Computed values

DFT (PBEsol) run on cubic As1 Pa1 (Fm-3m) finished: resistivity at 300 K = 8.8 μΩ cm
DFT (PBEsol) run on D022-TiGa₃ (I4/mmm) finished: resistivity at 300 K = 11.7 μΩ cm
DFT (PBEsol) run on BaPd2As2 (P4/mmm) finished: resistivity at 300 K = 40.2 μΩ cm
r2SCAN meta-GGA run on WCoP2 (P63/mmc) finished: resistivity at 300 K = 26.2 μΩ cm
DFT (PBEsol) run on tetragonal Os1 Ta2 W1 (P4/mmm) finished: resistivity at 300 K = 10.5 μΩ cm
DFT (PBEsol) run on rhombohedral C1 Hf2 N1 (R-3m) finished: resistivity at 300 K = 10.1 μΩ cm
r2SCAN meta-GGA run on orthorhombic Ir1 Rb1 Sn2 (Cmcm) finished: resistivity at 300 K = 55.9 μΩ cm
r2SCAN meta-GGA run on rhombohedral P2 Sc1 Zr1 (R-3m) finished: resistivity at 300 K = 19.2 μΩ cm
DFT (PBEsol) run on cubic Bi1 Hg1 Li1 (F-43m) finished: resistivity at 300 K = 16.5 μΩ cm
r2SCAN meta-GGA run on hexagonal Al1 N3 Ti4 (P-6m2) finished: resistivity at 300 K = 43.2 μΩ cm [experiment: Al1 N3 Ti4 (P63/mmc): resistivity 261 μΩ cm (295 K, research group's compilation)]
r2SCAN meta-GGA run on hexagonal B1 Be1 Nb1 (P-6m2) finished: resistivity at 300 K = 15.5 μΩ cm
DFT (PBEsol) run on YPt2In (P63/mmc) finished: resistivity at 300 K = 21.8 μΩ cm
DFT (PBEsol) run on Heusler Ru₂TiAl (Fm-3m) finished: resistivity at 300 K = 21.8 μΩ cm
DFT (PBEsol) run on YRhGa2 (Cmcm) finished: resistivity at 300 K = 48.6 μΩ cm
r2SCAN meta-GGA run on hexagonal Si1 Yb1 Zn1 (P6₃/mmc) finished: resistivity at 300 K = 24.7 μΩ cm
r2SCAN meta-GGA run on orthorhombic B2 Co2 La1 Ni1 (Cmmm) finished: resistivity at 300 K = 17.1 μΩ cm
r2SCAN meta-GGA run on hexagonal Bi2 Pd1 Zr6 (P-62m) finished: resistivity at 300 K = 52.0 μΩ cm
r2SCAN meta-GGA run on Zr2PdH2 (I4/mmm) finished: resistivity at 300 K = 53.0 μΩ cm
r2SCAN meta-GGA run on cubic Al1 Ni1 Sc1 Zn1 (F-43m) finished: resistivity at 300 K = 24.6 μΩ cm
DFT (PBEsol) run on cubic H3 Mg1 Ni1 (Pm-3m) finished: resistivity at 300 K = 9.7 μΩ cm
DFT (PBEsol) run on orthorhombic Ca1 Si2 Y1 (Amm2) finished: resistivity at 300 K = 32.4 μΩ cm
DFT (PBEsol) run on cubic Al2 Ni1 Pt1 (Fm-3m) finished: resistivity at 300 K = 10.3 μΩ cm
r2SCAN meta-GGA run on L10 PdCd finished: resistivity at 300 K = 3.3 μΩ cm
DFT (PBEsol) run on trigonal Al (P-3m1) finished: resistivity at 300 K = 3.2 μΩ cm [experiment: Al (fcc, Fm-3m): resistivity 2.7 μΩ cm (298 K)]